{"formula": "orthorhombic ordered Cd0.8Hg0.2Se0.4Te0.6", "sg": "Imm2, orthorhombic", "xc": "PBEsol", "longest distance from Hg to its first shell of neighbours [Å]": 2.806}
{"formula": "monoclinic ordered In0.5Ga0.5P0.75Sb0.25", "sg": "Cm, monoclinic", "xc": "PBE", "density [g/cm³]": 4.729, "mean distance to the nearest neighbour [Å]": 2.485, "lattice constant a [Å]": 13.77, "lattice constant b [Å]": 4.146, "lattice constant c [Å]": 7.290, "β of the conventional cell [°]": 99.91}
{"formula": "rock-salt HfN", "sg": "Fm-3m, cubic", "xc": "AM05", "density of states within about 0.2 eV of the Fermi level [states/eV per atom]": 0.297, "mean Fermi velocity [10⁵ m/s]": 11.09, "shear modulus (Hill average) [GPa]": 174.5, "Young's modulus (Hill average) [GPa]": 437.0, "elastic constant C11 [GPa]": 660.2, "elastic constant C12 [GPa]": 110.1, "experimental value": "shear modulus 174 GPa (rock salt), Young's modulus 464 GPa (NaCl type), C11 679 GPa (rock salt), C12 119 GPa (295 K, neutron scattering)"}
{"formula": "cubic CaZrO3", "xc": "PET-OMat-S (machine-learned potential)", "volume [Å³/atom]": 14.2, "experimental value": "volume 12.99 Å³/atom (diffraction)"}